{"compound": "orthorhombic Cs₃FeSe₃ (cesium iron selenide)", "space_group": "Cmce", "method": "r2SCAN+rVV10", "theoretical E_g [eV]": 1.45}
{"compound": "Y3IrSi3", "space_group": "C2/m", "method": "HSE06 hybrid DFT", "theoretical E_g [eV]": 0.00}
{"compound": "rhombohedral CaMnSe₂ (calcium manganese selenide)", "space_group": "R3̄m", "method": "r2SCAN meta-GGA", "theoretical E_g [eV]": 1.92}
{"compound": "orthorhombic BiSb₂Se₄", "space_group": "Cmcm", "method": "HSE06 hybrid DFT", "theoretical E_g [eV]": 0.00}
{"compound": "tetragonal SrLa₂SnC (strontium lanthanum tin carbide)", "space_group": "P4/mmm", "method": "HSE06 hybrid DFT", "theoretical E_g [eV]": 0.00}
{"compound": "tetragonal Rb₂SeBr₄", "space_group": "I4/mmm", "method": "HSE06 hybrid DFT", "theoretical E_g [eV]": 2.83}
{"compound": "monoclinic Na₂ErYS₄ (sodium erbium yttrium sulfide)", "space_group": "P2/m", "method": "HSE06 hybrid DFT", "remark": "4f levels left out", "theoretical E_g [eV]": 3.25}
{"compound": "orthorhombic intermetallic SrCaSn", "space_group": "Pnma", "method": "GW (G₀W₀@r2SCAN)", "theoretical E_g [eV]": 0.84}
{"compound": "monoclinic K₅HF₄", "space_group": "C2/m", "method": "HSE06 hybrid DFT", "theoretical E_g [eV]": 5.35}
{"compound": "trigonal NaPuCl₆ (sodium plutonium chloride)", "space_group": "P3̄1m", "method": "HSE06 hybrid DFT", "theoretical E_g [eV]": 2.15}
{"compound": "orthorhombic CsAu₂PS₄", "space_group": "I222", "method": "HSE06 hybrid DFT", "theoretical E_g [eV]": 2.65}
{"compound": "triclinic Cs₂Mg(H₂P₂O₇)₂·2H₂O", "space_group": "P1̄", "method": "HSE06 hybrid DFT", "theoretical E_g [eV]": 7.30}
{"compound": "Fr2Sr2BiSb", "space_group": "P4mm", "method": "r2SCAN+rVV10", "theoretical E_g [eV]": 1.16}
{"compound": "trigonal NaTlSiF₆", "space_group": "P312", "method": "HSE06 hybrid DFT", "theoretical E_g [eV]": 6.70}
{"compound": "tetragonal Pt₄AlSi (platinum aluminum silicide)", "space_group": "P4/mmm", "method": "r2SCAN meta-GGA", "theoretical E_g [eV]": 0.00}
{"compound": "rhombohedral NaAg(CO₃)₂", "space_group": "R3̄", "method": "HSE06 hybrid DFT", "theoretical E_g [eV]": 1.34}
{"compound": "KTlCdF6", "space_group": "P312", "method": "HSE06 hybrid DFT", "theoretical E_g [eV]": 5.13}
{"compound": "orthorhombic K₃Mn₂Br₃Cl₄", "space_group": "Immm", "method": "HSE06 hybrid DFT", "theoretical E_g [eV]": 4.93}
{"compound": "orthorhombic Pd₂SnSi (palladium tin silicide)", "space_group": "Pmn2₁", "method": "HSE06 hybrid DFT", "theoretical E_g [eV]": 0.00}
{"compound": "tetragonal intermetallic Rh₂PtSn", "space_group": "P4/mmm", "method": "HSE06 hybrid DFT", "theoretical E_g [eV]": 0.00}
{"compound": "triclinic LiAg₂PdBr₆ (lithium silver palladium bromide)", "space_group": "P1", "method": "HSE06 hybrid DFT", "theoretical E_g [eV]": 1.20}
{"compound": "orthorhombic FrCaAlF₆ (francium calcium aluminum fluoride)", "space_group": "Imma", "method": "r2SCAN meta-GGA", "theoretical E_g [eV]": 7.50}
{"compound": "orthorhombic intermetallic Sr₃Rh₂Sn₇", "space_group": "Cmmm", "method": "r2SCAN meta-GGA", "theoretical E_g [eV]": 0.00}
{"compound": "monoclinic Ba₁₂InC₁₈H₄", "space_group": "C2/m", "method": "r2SCAN+rVV10", "theoretical E_g [eV]": 0.00}
{"compound": "trigonal CaMg₂BiAs (calcium magnesium bismuth arsenide)", "space_group": "P3m1", "method": "HSE06 hybrid DFT", "theoretical E_g [eV]": 1.20}
{"compound": "Ti2Co3In", "space_group": "P4/mmm", "method": "r2SCAN meta-GGA", "theoretical E_g [eV]": 0.00}
{"compound": "monoclinic Li₂AlO(BO₃)", "space_group": "P2₁/c", "method": "HSE06 hybrid DFT", "theoretical E_g [eV]": 6.85}
{"compound": "rhombohedral Na₃Ir₂O₆ (sodium iridium oxide)", "space_group": "R3̄", "method": "HSE06 hybrid DFT", "theoretical E_g [eV]": 0.93}
{"compound": "orthorhombic BaCuSi₂As₃", "space_group": "Pnma", "method": "HSE06 hybrid DFT", "theoretical E_g [eV]": 1.13}
{"compound": "hexagonal Sc₄InC₂S", "space_group": "P6̄m2", "method": "r2SCAN meta-GGA", "theoretical E_g [eV]": 0.00}
{"compound": "hexagonal NaZnAsO₄", "space_group": "P6₃", "method": "r2SCAN meta-GGA", "theoretical E_g [eV]": 3.66}
{"compound": "GeP", "space_group": "R-3m", "method": "HSE06 hybrid DFT", "theoretical E_g [eV]": 0.25, "lab value": "GeP (C2/m): band gap 0.9 eV"}